Calculated properties

crystal & symmetry & case & theory & remark & result & measured \\
\hline
AlSc₂ & P6₃/mmc, hexagonal & - & DFT (PBE) & - & density 3.043 g/cm³; mean distance to the nearest neighbour 2.909 Å; lattice constant a 4.893 Å; lattice constant c 6.153 Å; mean distance from the Al site to its 11 nearest neighbours 3.084 Å & a = 4.888, c = 6.166 Å (Ni2In type, powder, X-ray diffraction) \\
HfScSi & P6₃/mmc, hexagonal & - & DFT (PBEsol) & - & density 7.741 g/cm³; mean distance to the nearest neighbour 2.750 Å; lattice constant a 4.655 Å; lattice constant c 5.751 Å; mean distance from the Sc site to its 3 nearest neighbours 2.688 Å & - \\
half-Heusler SnAuMg & - & +2.4% uniaxial strain parallel to [110] & DFT (PBEsol) & - & density 8.459 g/cm³; mean distance to the nearest neighbour 2.773 Å; shortest distance from Sn to its first shell of neighbours 2.776 Å; longest distance from Sn to its first shell of neighbours 2.802 Å; mean transverse strain -0.715 % & - \\
Ti4CrN3 & P63/mmc & - & DFT (PBEsol) & - & density 5.506 g/cm³; mean distance to the nearest neighbour 2.157 Å; lattice constant a 2.940 Å; lattice constant c 23.00 Å; mean distance from the Cr site to its 12 nearest neighbours 2.826 Å & - \\
ZrSi₂O₆ & C222, orthorhombic & at 12 GPa & DFT (PBE) & - & density 3.154 g/cm³; mean distance to the nearest neighbour 1.648 Å; mean distance from the Zr site to its 4 nearest neighbours 1.945 Å & - \\
1T-HfS₂ & - & - & r2SCAN+D3(BJ) & - & density 6.054 g/cm³; mean distance to the nearest neighbour 2.534 Å; lattice constant a 3.620 Å; lattice constant c 5.864 Å; mean distance from the S site to its 3 nearest neighbours 2.534 Å & density 6 g/cm³ (hexagonal), a = 3.63, c = 5.854 Å (1T) \\
AlF3 & Pm-3m & -1% biaxial strain in the (001) plane & DFT (PBEsol) & - & density 2.976 g/cm³; mean distance to the nearest neighbour 1.801 Å; shortest distance from F to its first shell of neighbours 1.795 Å; longest distance from F to its first shell of neighbours 1.818 Å; strain normal to the (001) plane 0.249 % & unstrained AlF3 (trigonal, R-3c): density 3.1 g/cm³ \\
CdRb₄AsP & R3m, rhombohedral & - & DFT (r2SCAN) & - & density 3.173 g/cm³; mean distance to the nearest neighbour 3.039 Å; lattice constant a 6.009 Å; lattice constant c 28.13 Å; mean distance from the Rb site to its first shell of neighbours 3.839 Å & - \\
WP₂ & Pa3̄, cubic & - & DFT (r2SCAN) & - & density 7.870 g/cm³; mean distance to the nearest neighbour 2.339 Å; lattice constant a 5.920 Å; shortest distance from W to another atom 2.484 Å & WP2 (phase not stated): density 9.17 g/cm³ (X-ray) \\
ordered Hf₀.₇₅Zr₀.₂₅O₂ & P1̄, triclinic & - & DFT (r2SCAN) & - & density 9.370 g/cm³; mean distance to the nearest neighbour 2.059 Å; lattice constant a 6.322 Å; lattice constant b 6.323 Å; lattice constant c 7.166 Å & - \\
NiO & Fm3̄m, cubic & - & rVV10 & not the ground state & density 6.484 g/cm³; mean distance to the nearest neighbour 2.123 Å; lattice constant a 4.245 Å; mean distance from the Ni site to its 3 nearest neighbours 2.123 Å & density 6.72 g/cm³ (fcc), a = 4.18 Å (NaCl type, phase in directionally solidified NiO-Gd2O3 eutectic, X-ray diffraction) \\
Zr2WHfSi4 & Pm & - & DFT (LDA) & - & density 8.555 g/cm³; mean distance to the nearest neighbour 2.528 Å; lattice constant a 5.124 Å; lattice constant b 3.743 Å; lattice constant c 6.652 Å; β of the conventional cell 91.38 ° & - \\
Hf2GeSiO8 & Pm & - & DFT (PBEsol) & - & density 7.739 g/cm³; mean distance to the nearest neighbour 1.900 Å; lattice constant a 4.526 Å; lattice constant b 3.025 Å; lattice constant c 9.180 Å; β of the conventional cell 90.49 ° & - \\
CdPbSSe & Pmm2, orthorhombic & - & DFT (r2SCAN) & - & density 5.567 g/cm³; mean distance to the nearest neighbour 2.670 Å; lattice constant a 4.343 Å; lattice constant b 4.559 Å; lattice constant c 6.487 Å; mean distance from the Cd site to its 4 nearest neighbours 2.629 Å & - \\
NiSi2 & Fm-3m & +3% biaxial strain in the (110) plane & DFT (PBEsol) & - & density 4.711 g/cm³; mean distance to the nearest neighbour 2.343 Å; shortest distance from Ni to its first shell of neighbours 2.343 Å; longest distance from Ni to its first shell of neighbours 2.381 Å; strain normal to the (110) plane -2.488 % & unstrained NiSi2 (cubic, Fm-3m): density 4.83 g/cm³ (298 K) \\
LiY₆Ca & P6̄m2, hexagonal & - & DFT (PBE) & - & density 3.730 g/cm³; mean distance to the nearest neighbour 3.540 Å; lattice constant a 7.216 Å; lattice constant c 5.730 Å; mean distance from the Li site to its 12 nearest neighbours 3.577 Å & - \\
Si & Ia3̄, cubic & - & DFT (PBEsol) & - & density 2.590 g/cm³; mean distance to the nearest neighbour 2.336 Å; lattice constant a 6.604 Å; shortest distance from Si to another atom 2.336 Å & density 2.559 g/cm³ (Si-III (gamma), cubic, metastable, after pressure release), a = 6.636 Å (Si(III), cI16, metastable phase made under pressure) \\
ordered In₀.₅Al₂.₅NAs₂ & Pmm2, orthorhombic & - & DFT (PBEsol) & - & density 4.290 g/cm³; mean distance to the nearest neighbour 2.235 Å; lattice constant a 3.742 Å; lattice constant b 3.839 Å; lattice constant c 15.56 Å; mean distance from the N site to its 4 nearest neighbours 2.087 Å & - \\
TiSiO₄ & P2, monoclinic & - & DFT (PBE) & - & density 2.322 g/cm³; mean distance to the nearest neighbour 1.683 Å; lattice constant a 5.920 Å; lattice constant b 5.413 Å; lattice constant c 9.370 Å; β of the conventional cell 90.06 ° & - \\
In₃N₂Sb & Imm2, orthorhombic & - & DFT (r2SCAN) & - & density 6.682 g/cm³; mean distance to the nearest neighbour 2.293 Å; lattice constant a 3.736 Å; lattice constant b 11.74 Å; lattice constant c 5.600 Å; mean distance from the N site to its 4 nearest neighbours 2.207 Å & - \\
Co & Im3̄m, cubic & - & DFT (PBE) & - & density 8.876 g/cm³; mean distance to the nearest neighbour 2.428 Å; lattice constant a 2.804 Å; mean distance from the Co site to its 8 nearest neighbours 2.428 Å & a = 2.827 Å (bcc); Co (phase not stated): density 8.92 g/cm³ (wrought, probably hexagonal, highest observed) \\
H2CdTiO4 & Pm & - & DFT (PBEsol) & - & density 4.976 g/cm³; mean distance to the nearest neighbour 1.419 Å; lattice constant a 4.638 Å; lattice constant b 3.084 Å; lattice constant c 5.281 Å; β of the conventional cell 91.05 ° & - \\
Bi₁₂Os₄La & Im3̄, cubic & - & DFT (PBE) & - & density 11.91 g/cm³; mean distance to the nearest neighbour 2.796 Å; lattice constant a 9.832 Å; mean distance from the Bi site to its 4 nearest neighbours 2.970 Å & - \\
cubic PtK₂I₆ & - & - & DFT (PBE) & - & density 4.630 g/cm³; mean distance to the nearest neighbour 2.999 Å; lattice constant a 11.41 Å; mean distance from the I site to its first shell of neighbours 2.703 Å & density 4.96 g/cm³ (298 K) \\